formula  space group  system  functional  remark  result  experiment
AlInTi$_4$C$_2$  P$\bar{6}$m2  -  DFT (PBE)  -  E$_f$ -0.7 eV atom⁻¹  -
ZrGeSi$_2$O$_8$  P2/m  -  SCAN  -  harmonic mean of the directional hole effective masses 1.588 m_e  -
HoNiB4  I4/mmm  -  DFT (PBE)  -  atomic volume 10 Å³/atom  -
Ga$_2$In$_2$Se$_3$Te  P3m1  -  PBE+D3(BJ)  -  cell parameter a 3.969 angstrom; c-axis lattice parameter 16.49 angstrom; ρ$_{calc}$ 5.415 g/cm³; mean distance to the closest neighbouring atom 2.605 angstrom; minimum distance from Se to its nearest neighbors 2.539 angstrom; longest Se bond length in the first coordination shell 2.649 angstrom  -
CdK$_2$Se$_2$O$_6$  R$\bar{3}$m  -  DFT-LDA  -  minimum optical phonon frequency ω$_{min}$ at the Γ point (imaginary modes negative) -60.24 cm-1; ⟨ε$_∞$⟩ 3.336; direction-averaged n(0) 1.826; double refraction (n$_e$ − n$_o$) -0.204  -
Li2PtF6  P42/mnm  -  DFT (PBE)  -  atomic volume 12 Å³/atom  volume 10.93 Å³/atom (150 K, diffraction)
MgCd4ZnS6  P3m1  +2.4% biaxial strain in the (10-10) plane  DFT (PBEsol)  -  calculated lowest direct band-gap energy E$_{dir}$ 1.139 eV  -
TaBiSr$_2$O$_6$  P4/mmm  -  r2SCAN meta-GGA  -  E$_f$ -2.5 eV atom⁻¹  -
Al$_4$GaAs$_5$  Imm2  -  PBE+D3(BJ)  doubtful  electron band mass 0.33 m_e  -
GaInTe$_2$  -  two-dimensional (2D) nanosheet  DFT (PBEsol)  -  E$_f$ -0.3 eV atom⁻¹  -
Zn5S2Se3  I-4m2  +0.5% biaxial strain in the (100) plane  HSE06 hybrid DFT  -  calculated lowest direct band-gap energy E$_{dir}$ 2.499 eV  ZnS0.4Se0.6 (alloy, F-43m): band gap 2.83 eV (film, optical transmittance)
AlScN$_2$  P4/mmm  -  SCAN  -  atomic volume 10 Å³/atom  -
rocksalt TiN  -  uniaxially strained by -0.75% along [110]  MEAM (force field)  without LO-TO splitting  top zone-centre optical mode 482 cm-1  -
SnPb  R$\bar{3}$m  (10$\bar{1}$0)-plane biaxial strain: +3%  DFT (PBE)  doubtful  elastic strain energy 1.944 meV atom⁻¹  -
Cd$_2$Mg$_2$Se$_3$Te  P3m1  -  DFT (PBE)  -  atomic volume 30 Å³/atom  -
BiCuBr$_2$I$_2$  P2/m  3 GPa  LDA+U  doubtful  harmonic mean of the directional hole effective masses 0.646 m_e  -
NbBiSe$_4$  Cmmm  -  AM05  -  atomic volume 28 Å³/atom  -
SnS$_2$  I4/m  -  HSE06@PBE  -  calculated lowest direct band-gap energy E$_{dir}$ 1.140 eV  SnS2 (P-3m1): smallest direct gap 2.88 eV (optical measurement)
Sc3InN4  Cmmm  +1.2% biaxial strain in the (001) plane  DFT (PBEsol)  -  cell parameter a 6.423 angstrom; lattice constant b 9.175 angstrom; c-axis lattice parameter 3.181 angstrom; ρ$_{calc}$ 5.417 g/cm³; mean distance to the closest neighbouring atom 2.243 angstrom; minimum distance from N to its nearest neighbors 2.222 angstrom  -
Ge$_5$Si$_9$  R3m  (0001)-plane biaxial strain: -3%  GFN1-xTB (tight binding)  -  calculated energy gap 0.0 eV  -
alpha-HFeO$_2$  -  -  DFT (PBE)  not the ground state  cell parameter a 9.934 angstrom; lattice constant b 3.007 angstrom; c-axis lattice parameter 4.642 angstrom; ρ$_{calc}$ 4.255 g/cm³; mean distance to the closest neighbouring atom 1.409 angstrom; minimum distance from O to its nearest neighbors 1.006 angstrom  a = 9.913, b = 3.013, c = 4.58 Å (298 K, diffraction, on the paper's own axes), density 4.37 g/cm³ (goethite)
wurtzite MgS  -  -  DFT (PBEsol)  -  atomic volume 23 Å³/atom  MgS (Fm-3m): volume 17.61 Å³/atom (diffraction)
YAg$_2$  Fd$\bar{3}$m  using the Li$_2$Y cell parameters  DFT (PBE)  -  bulk elastic modulus 51 GPa  -
GaInBN3  P3m1  -  GW (G0W0@PBE)  -  calculated energy gap 1.5 eV  -
GaInN$_2$  P3m1  uniaxially strained by -4.5% along [1$\bar{1}$00]  MACE-MPA-0 (machine-learned potential)  without LO-TO splitting  top zone-centre optical mode 645 cm-1  -
Al$_2$In$_2$N$_3$P  Pm  using the Ga$_2$Al$_2$N$_3$P cell parameters  DFT (PBEsol)  -  mean distance to the closest neighbouring atom 1.963 angstrom; average distance from the In site to its 4 nearest neighbors 2.141 angstrom  -
beta-Ga2O3  C2/m  +2.4% biaxial strain in the (001) plane  HSE06@PBE  -  calculated lowest direct band-gap energy E$_{dir}$ 3.616 eV  unstrained Ga2O3 (β, C2/m): smallest direct gap 4.9 eV (ARPES)
PdPt$_3$Mo$_2$  Pmm2  (001)-plane biaxial strain: -1%  vdW-DF2  -  density of states N(E) averaged over approximately E$_F$ ± 0.2 eV 0.742 states/eV per atom; elastic strain energy 3.689 meV atom⁻¹; mean in-plane stress (negative in compression) -3.927 GPa  -
Ni3Cd3S4  Pm  -  DFT (PBEsol)  -  calculated energy gap 0.0 eV  -
Mg3Y2As4  P-43m  -  HSE06@PBE  -  calculated lowest direct band-gap energy E$_{dir}$ 2.385 eV  -
WCoBa$_2$O$_6$  Fm$\bar{3}$m  (001)-plane biaxial strain: -1.5%  DFT (PBEsol)  -  ρ$_{calc}$ 7.986 g/cm³; mean distance to the closest neighbouring atom 2.114 angstrom; minimum distance from Ba to its nearest neighbors 2.795 angstrom; longest Ba bond length in the first coordination shell 2.842 angstrom; out-of-plane strain normal to (001) 1.902 %  -
Al$_5$ScN$_6$  R3  (11$\bar{2}$0)-plane biaxial strain: +1%  DFT-LDA  -  out-of-plane strain normal to (11$\bar{2}$0) -0.816 %  -